DFT results

Within DFT-LDA, Mg4CdZnO6 (P2/m) is found to have an E_form of -2.48 eV per atom.

PbSiCSn (R3m) (under 1.5 GPa) was studied in DFT-LDA, where its volume equals 19.6 Å3/atom.

Within GGA-PBE, a 2D sheet of SnSe is found to have an electron affinity (EA) of 3.41 eV.

NiSi2 (Fm-3m) was studied in rVV10, where its elastic stiffness coefficient c44 equals 63.91 GPa.

Measurements on CsPbI2Br (P21/m) find a volume of 48.16 Å³/atom (295 K, diffraction). Within revPBE+D3(BJ), CsPbI2Br (Pmmm) (initial structure: P21/m) is found to have a volume of 43.7 Å3/atom.

InGa2P3 (Cmc21) (+2% [100] uniaxial strain, lateral dimensions fixed) was studied in HSE06@PBE, where its computed bandgap equals 1.69 eV.

Within GGA-PBEsol, Ir5B4 (P63/mmc) (+2% isotropic strain within the (0001) plane) is found to have a cell length a of 3.579 Å, a unit-cell parameter c of 18.04 Å, a theoretical density of 16.67 g/cm3, an avg. NN distance rNN of 2.140 Å, a shortest bond length from B to its first coordination sphere of 2.042 Å and a first-shell B bond distance (max.) of 2.446 Å.

Measurements on unstrained SiC (4H, P63mc) find a band gap of 3.2 eV (298 K). Within HSE03, 4H-SiC (P63mc) (under uniaxial strain of +2% in the [11-20] direction) is found to have a computed bandgap of 2.72 eV.

Within GW (G0W0 from PBE), HfZrO4 (P-4m2) (under +1.5% shear between [001] and [110]) is found to have a computed direct band gap of 6.019 eV.

In experiments on unstrained GeO2 (P42/mnm), the volume is 9.20 Å³/atom (diffraction). rutile GeO2 (P42/mnm) (-1% isotropic strain within the (001) plane) was studied in revPBE+D3, where its volume equals 9.8 Å3/atom.

Within GGA-PBEsol, Sn2GePb (Pmm2) (under +3.6% shear between [010] and [001]) is found to have an average DOS within approximately ±0.2 eV of the Fermi level of 0.149 states/eV per atom, an elastic strain energy of 3.549 meV atom⁻¹ and a shear stress σs of 0.896 GPa.

Within PW91, CoVS4 (Cmmm) is found to have an average DOS within approximately ±0.2 eV of the Fermi level of 0.739 states/eV per atom.

Within DFT-LDA, HfVS4 (P-3m1) (-3.6% biaxial strain in the (0001) plane) is found to have a spin polarization near the Fermi level of 4.32 %.

ZrTiS4 (P-4m2) was studied in r²SCAN, where its theoretical density equals 3.779 g/cm3, its avg. NN distance rNN equals 2.478 Å, its cell length a equals 4.312 Å, its unit-cell parameter c equals 6.318 Å and its average of the 2 shortest interatomic distances from the S site equals 2.478 Å.

Within vdW-DF-C09, InGa2Sb3 (R3) is found to have a computed bandgap of 0.00 eV.

Pt2Ni2GeSi3 (Pm) was studied in GGA-PBE, where its E_form equals -0.54 eV per atom.

Within GGA-PBE, Mn3Co6Ga2Ge (P-3m1) (under uniaxial strain of -3% in the [11-20] direction) (remark: doubtful) is found to have a total magnetic moment per atom of 1.09 μB per atom.

TiNbRu2 (P4/mmm) was studied in PET-OMat-S (machine-learned potential) (remark: without LO-TO splitting), where its maximum zone-center phonon frequency (no LO-TO splitting) equals 290 cm-1.

A 2D sheet of MoTe2 (uniaxial Δa/a0 = +1.2%, with a the shortest lattice vector) was studied in GGA-PBEsol, where its electron affinity (EA) equals 3.80 eV.

Within RPBE, a 2D sheet of LuTaS2Se2 (biaxial strain ε∥ = +0.5%) (remark: doubtful) is found to have an ionization energy of 5.68 eV.

InCu7O4 (P2/m) was studied in r²SCAN, where its computed direct band gap equals 0.733 eV.

Within Tersoff (force field), wurtzite GaAs (P63mc) (+1.5% isotropic strain within the (0001) plane) is found to have an elastic strain energy of 4.222 meV atom⁻¹ and an average in-plane stress (tensile positive) of 1.965 GPa.

In6GaSb7 (R3m) (-0.8% isotropic strain within the (0001) plane) was studied in GGA-PBE (remark: doubtful), where its average DOS within approximately ±0.4 eV of the Fermi level equals 0.055 states/eV per atom.

In the lab, ThMn2Si2 (I4/mmm) shows a = 4.021, c = 10.493 Å (diffraction). Within GGA-PBEsol, ThMn2Si2 (I4/mmm) (remark: not the ground state) is found to have a theoretical density of 8.258 g/cm3, an avg. NN distance rNN of 2.499 Å, a cell length a of 3.948 Å, a unit-cell parameter c of 10.27 Å and an average of the 4 shortest interatomic distances from the Mn site of 2.355 Å.